Computed values

Pd₇Ag₂ (P-31m) | r2SCAN meta-GGA (remark: the magnetic order is undecided) | largest local moment: 0.28 μB | magnetic polarization J: 0.15 T | magnitude of the spin polarization at the Fermi level: 39 % | energy of the lowest non-ferromagnetic order relative to the ferromagnetic state: 3 meV per magnetic atom
Tc₂Co₃Ga (Cmmm) | r2SCAN meta-GGA | largest local moment: 1.82 μB | magnetic polarization J: 1.13 T | magnitude of the spin polarization at the Fermi level: 19 % | energy of the lowest non-ferromagnetic order relative to the ferromagnetic state: 28 meV per magnetic atom
NpTaO₄ (C2/c) | r2SCAN meta-GGA | largest local moment: 3.40 μB | magnetic polarization J: 0.00 T | energy of the lowest non-ferromagnetic order relative to the ferromagnetic state: -6 meV per magnetic atom
TiSeCl (P2₁/m) | r2SCAN+rVV10 | largest local moment: 0.71 μB | magnetic polarization J: 0.00 T | magnitude of the spin polarization at the Fermi level: 0.00 % | energy of the lowest non-ferromagnetic order relative to the ferromagnetic state: -24 meV per magnetic atom
DyFeO3 (Pnma) | r2SCAN+U (remark: 4f moments left out) | largest local moment: 3.93 μB | magnetic polarization J: 0.00 T | energy of the lowest non-ferromagnetic order relative to the ferromagnetic state: -207 meV per magnetic atom; vs experiment: saturation magnetisation = 0.0128 T (orthoferrite, weak net moment of canted antiferromagnet)
TiV₂O₆ (Cm) | r2SCAN+U | largest local moment: 0.78 μB | magnetic polarization J: 0.00 T | energy of the lowest non-ferromagnetic order relative to the ferromagnetic state: -1 meV per magnetic atom
Pb₂₃CrSn₈Te₃₂ (Cm) | r2SCAN+rVV10 | largest local moment: 3.91 μB | magnetic polarization J: 0.02 T | magnitude of the spin polarization at the Fermi level: 95 % | energy of the lowest non-ferromagnetic order relative to the ferromagnetic state: 21 meV per magnetic atom
CrVS₃ (P2₁/m) | r2SCAN meta-GGA | largest local moment: 2.69 μB | magnetic polarization J: 0.00 T | energy of the lowest non-ferromagnetic order relative to the ferromagnetic state: -17 meV per magnetic atom
LiNb₈O₁₄ (Pbam) | r2SCAN meta-GGA (remark: the magnetic order is undecided) | largest local moment: 0.07 μB | magnetic polarization J: 0.04 T | magnitude of the spin polarization at the Fermi level: 79 % | energy of the lowest non-ferromagnetic order relative to the ferromagnetic state: 4 meV per magnetic atom
Sr₇Al₁₂ReO₂₄Se₂ (R3m) | r2SCAN meta-GGA (remark: the magnetic order is undecided) | largest local moment: 2.97 μB | magnetic polarization J: 0.07 T | energy of the lowest non-ferromagnetic order relative to the ferromagnetic state: 0.0 meV per magnetic atom
SrNiIr (Imma) | r2SCAN+rVV10 | largest local moment: 0.29 μB | magnetic polarization J: 0.07 T | magnitude of the spin polarization at the Fermi level: 4 % | energy of the lowest non-ferromagnetic order relative to the ferromagnetic state: 4 meV per magnetic atom
NiIn₃₁S₃₂ (Cm) | r2SCAN meta-GGA (remark: the magnetic order is undecided) | largest local moment: 1.21 μB | magnetic polarization J: 0.01 T | energy of the lowest non-ferromagnetic order relative to the ferromagnetic state: 0.0 meV per magnetic atom
Fe₇Ni₅ (P4/mmm) | r2SCAN meta-GGA | largest local moment: 2.95 μB | magnetic polarization J: 1.98 T | magnitude of the spin polarization at the Fermi level: 58 % | energy of the lowest non-ferromagnetic order relative to the ferromagnetic state: 19 meV per magnetic atom
orthorhombic La2CoO4 (Cmce) | r2SCAN meta-GGA | largest local moment: 2.38 μB | magnetic polarization J: 0.00 T | energy of the lowest non-ferromagnetic order relative to the ferromagnetic state: -101 meV per magnetic atom; vs experiment: ordered moment = 2.9 μB (for Co)
Zr5Hg4 (P63/mcm) | r2SCAN meta-GGA | largest local moment: 0.56 μB | magnetic polarization J: 0.00 T | magnitude of the spin polarization at the Fermi level: 0.00 % | energy of the lowest non-ferromagnetic order relative to the ferromagnetic state: -48 meV per magnetic atom
MnFe₄Ge (Cmmm) | r2SCAN meta-GGA (remark: the magnetic order is undecided) | largest local moment: 3.22 μB | magnetic polarization J: 0.00 T | magnitude of the spin polarization at the Fermi level: 0.00 % | energy of the lowest non-ferromagnetic order relative to the ferromagnetic state: -2 meV per magnetic atom
Sr2CoSi2O7 (P-421m) | r2SCANh | largest local moment: 2.50 μB | magnetic polarization J: 0.00 T | energy of the lowest non-ferromagnetic order relative to the ferromagnetic state: -4 meV per magnetic atom; vs experiment: ordered moment = 2.86 μB (single crystal, for Co, 2.3 K, single-crystal neutron diffraction), saturation moment per atom = 0.2917 μB (single crystal, in a saturating field, 2 K, high-field magnetization up to 32 T)
FeGe8As7Te20 (Cm) | r2SCAN+rVV10 | largest local moment: 3.57 μB | magnetic polarization J: 0.00 T | energy of the lowest non-ferromagnetic order relative to the ferromagnetic state: -17 meV per magnetic atom
FeCoB (Ima2) | r2SCAN meta-GGA | largest local moment: 2.51 μB | magnetic polarization J: 1.63 T | magnitude of the spin polarization at the Fermi level: 60 % | energy of the lowest non-ferromagnetic order relative to the ferromagnetic state: 141 meV per magnetic atom
Y₄As₃ (R-3m) | r2SCAN+D4 | largest local moment: 0.06 μB | magnetic polarization J: 0.00 T | magnitude of the spin polarization at the Fermi level: 0.00 % | energy of the lowest non-ferromagnetic order relative to the ferromagnetic state: -5 meV per magnetic atom
Cu₆FeTiSe₈ (P-42m) | r2SCAN meta-GGA (remark: the magnetic order is undecided) | largest local moment: 2.99 μB | magnetic polarization J: 0.07 T | magnitude of the spin polarization at the Fermi level: 62 % | energy of the lowest non-ferromagnetic order relative to the ferromagnetic state: 7 meV per magnetic atom
MnIn₈Si₇O₂₈ (Cm) | B3LYP (remark: the magnetic order is undecided) | largest local moment: 2.34 μB | magnetic polarization J: 0.06 T
CaTi₃N (P4/mmm) | r2SCAN meta-GGA | largest local moment: 0.79 μB | magnetic polarization J: 0.00 T | magnitude of the spin polarization at the Fermi level: 0.00 % | energy of the lowest non-ferromagnetic order relative to the ferromagnetic state: -44 meV per magnetic atom
KFePO₄ (P2₁/c) | r2SCAN+U | largest local moment: 3.38 μB | magnetic polarization J: 0.00 T | energy of the lowest non-ferromagnetic order relative to the ferromagnetic state: -7 meV per magnetic atom
TiCrC2 (P63/mmc) | r2SCAN+rVV10 (remark: the magnetic order is undecided) | largest local moment: 0.54 μB | magnetic polarization J: 0.00 T | magnitude of the spin polarization at the Fermi level: 0.00 % | energy of the lowest non-ferromagnetic order relative to the ferromagnetic state: -3 meV per magnetic atom
Ca₆Zn₂₃ (Fm-3m) | r2SCAN+rVV10 (remark: the magnetic order is undecided) | largest local moment: 0.03 μB | magnetic polarization J: 0.02 T | magnitude of the spin polarization at the Fermi level: 4 %
Fe₂AlGe (Fm-3m) | r2SCAN meta-GGA | largest local moment: 1.16 μB | magnetic polarization J: 0.00 T | magnitude of the spin polarization at the Fermi level: 0.00 % | energy of the lowest non-ferromagnetic order relative to the ferromagnetic state: -15 meV per magnetic atom
Hg₈Zn₃CoSe₁₂ (P1) | r2SCAN+rVV10 | largest local moment: 2.33 μB | magnetic polarization J: 0.00 T | energy of the lowest non-ferromagnetic order relative to the ferromagnetic state: -11 meV per magnetic atom
Sc₃Si₂ (P4/mbm) | r2SCAN+rVV10 (remark: the magnetic order is undecided) | largest local moment: 0.14 μB | magnetic polarization J: 0.07 T | magnitude of the spin polarization at the Fermi level: 7 % | energy of the lowest non-ferromagnetic order relative to the ferromagnetic state: 2 meV per magnetic atom
Ba₈SrCa₇Mo₈F₅₆ (P1) | r2SCAN+U (remark: the magnetic order is undecided) | largest local moment: 1.74 μB | magnetic polarization J: 0.23 T | energy of the lowest non-ferromagnetic order relative to the ferromagnetic state: 0.0 meV per magnetic atom
Mo₃₁O₄₅(TeO₃) (R3) | r2SCAN+U (remark: the magnetic order is undecided) | largest local moment: 1.77 μB | magnetic polarization J: 0.05 T | energy of the lowest non-ferromagnetic order relative to the ferromagnetic state: -190 meV per magnetic atom
Sr₄Ir₆O₁₉ (I23) | r2SCAN meta-GGA | largest local moment: 0.51 μB | magnetic polarization J: 0.00 T | magnitude of the spin polarization at the Fermi level: 0.00 % | energy of the lowest non-ferromagnetic order relative to the ferromagnetic state: -19 meV per magnetic atom